First-principles data

Ag4SnSb in P4/mmm, tetragonal by vdW-DF-cx => N(E) within ~0.2 eV of E_F 0.352 states/eV per atom
TiNb3C2P2 in P3m1, trigonal, (11-20) surface, t_film = 8.1 Å by DFT (PBEsol) => N(E) within ~0.2 eV of E_F 0.558 states/eV per atom
Cu2Sb3 in R-3c, rhombohedral by DFT (LDA) => N(E) within ~0.2 eV of E_F 0.348 states/eV per atom
Hf3PtCu2Zn3 in P-62m, (10-10) surface, 17.7 Å film by DFT (PBEsol) => N(E) within ~0.2 eV of E_F 0.868 states/eV per atom
YFeIrSi2 in I-4m2, tetragonal by N12 => N(E) within ~0.2 eV of E_F 0.438 states/eV per atom
HfNb2Ga2 in P4/mbm, tetragonal, (100) surface, t_film = 14.0 Å by hybrid DFT (HSE06) => N(E) within ~0.2 eV of E_F 0.658 states/eV per atom
Ti4AuZnC2 in P-6m2, hexagonal, (11-20) surface, t_film = 6.1 Å by hybrid DFT (HSE06) => N(E) within ~0.2 eV of E_F 0.423 states/eV per atom
WMoC in P-3m1, trigonal, (10-10) surface, t_film = 5.3 Å by DFT (LDA) => N(E) within ~0.2 eV of E_F 0.874 states/eV per atom
Sc2RhGa3 in P6_3/mmc, hexagonal, (10-10) surface, t_film = 4.5 Å by DFT (PBEsol) => N(E) within ~0.2 eV of E_F 0.885 states/eV per atom
UPAs in P4/nmm, tetragonal, (100) surface, t_film = 9.5 Å by DFT (PBEsol) => N(E) within ~0.2 eV of E_F 1.633 states/eV per atom, spin polarisation near the Fermi level 73.22 %, highest spin magnetic moment among all atomic sites 1.759 Bohr magnetons
MnRhAs in P63mc by hybrid DFT (HSE06) => N(E) within ~0.2 eV of E_F 0.306 states/eV per atom, spin polarisation near the Fermi level 13.34 %, highest spin magnetic moment among all atomic sites 4.106 Bohr magnetons; vs experiment: MnRhAs (P-62m): ordered moment = 3.55 μB (for Mn, roughly, at 6 K, by neutron diffraction)
Ni6Zn8Ga in R-3, rhombohedral, (10-11) surface, t_film = 11.1 Å by hybrid DFT (HSE06) => N(E) within ~0.2 eV of E_F 0.368 states/eV per atom
Sc2AgGa2 in C2/m, (010) surface, 4.2 Å film by DFT (PBEsol) => N(E) within ~0.2 eV of E_F 1.162 states/eV per atom
HfTi2C2N in I4mm, tetragonal, (110) surface, t_film = 6.6 Å by DFT (r2SCAN) => N(E) within ~0.2 eV of E_F 0.264 states/eV per atom
Pt3CuAl2 in P4/mmm, (110) surface, 4.0 Å film by r2SCAN+SOC (remark: doubtful) => N(E) within ~0.2 eV of E_F 0.351 states/eV per atom
CaMg3Zn in P2_1/m, monoclinic, (010) surface, t_film = 4.3 Å by hybrid DFT (HSE06) (remark: doubtful) => N(E) within ~0.2 eV of E_F 0.618 states/eV per atom
MnP-type vanadium(II) sulfide, (010) surface, t_film = 6.3 Å by DFT (r2SCAN) => N(E) within ~0.2 eV of E_F 0.943 states/eV per atom
Ni4AgAl5 in P4/mmm, tetragonal, (110) surface, t_film = 8.1 Å by hybrid DFT (HSE06) => N(E) within ~0.2 eV of E_F 0.333 states/eV per atom
LaPtAuAl5 in Imm2, orthorhombic, (100) surface, t_film = 8.3 Å by vdW-DF-cx (remark: doubtful) => N(E) within ~0.2 eV of E_F 0.432 states/eV per atom
TiRhCu in I4mm, (110) surface, 6.7 Å film by DFT (PBEsol) => N(E) within ~0.2 eV of E_F 0.861 states/eV per atom
GeP in R-3m by rVV10 => N(E) within ~0.2 eV of E_F 0.080 states/eV per atom
CoPt2Pd2 in I4/mmm, tetragonal by AM05 => N(E) within ~0.2 eV of E_F 1.180 states/eV per atom, spin polarisation near the Fermi level -23.33 %, highest spin magnetic moment among all atomic sites 1.988 Bohr magnetons
Sr2Pd4As3 in I-4m2, tetragonal, (100) surface, t_film = 6.4 Å by SCAN+rVV10 (remark: doubtful) => N(E) within ~0.2 eV of E_F 0.455 states/eV per atom
Pd6AuZn2, (010)-oriented slab, ~11 Å thick ({001} of the parent tetragonal lattice) by DFT (r2SCAN) (remark: doubtful) => N(E) within ~0.2 eV of E_F 0.524 states/eV per atom
Ta5Ru6Pt in Immm, orthorhombic, (010) surface, t_film = 10.2 Å by HSE12s => N(E) within ~0.2 eV of E_F 0.361 states/eV per atom
CoNi3Cu2 in P3m1, (11-20) surface, 6.2 Å film by DFT (r2SCAN) => N(E) within ~0.2 eV of E_F 0.805 states/eV per atom, spin polarisation near the Fermi level -61.08 %, highest spin magnetic moment among all atomic sites 2.120 Bohr magnetons
NiAu4Cu5 in P4/mmm, (101) surface, 11.0 Å film by r2SCAN+rVV10 (remark: doubtful) => N(E) within ~0.2 eV of E_F 0.490 states/eV per atom
Ta2WGe6 in C222, orthorhombic, (001) surface, t_film = 13.4 Å by DFT (PBEsol) => N(E) within ~0.2 eV of E_F 0.585 states/eV per atom
W3MoC4 in Imm2, orthorhombic by WC => N(E) within ~0.2 eV of E_F 0.167 states/eV per atom
V2Pt in Fmmm, orthorhombic by hybrid DFT (HSE06) => N(E) within ~0.2 eV of E_F 0.843 states/eV per atom, avg. Fermi velocity v_F 4.115 10⁵ m/s
MgRu2Al3, (110)-oriented slab, with a thickness of about 9 Å, orientation given in the ordered crystal's own axes by rMS-RPBEl => N(E) within ~0.2 eV of E_F 0.484 states/eV per atom
Ca3PdCu in P21/m, (010) surface, 8.3 Å film by optB88-vdW => N(E) within ~0.2 eV of E_F 0.549 states/eV per atom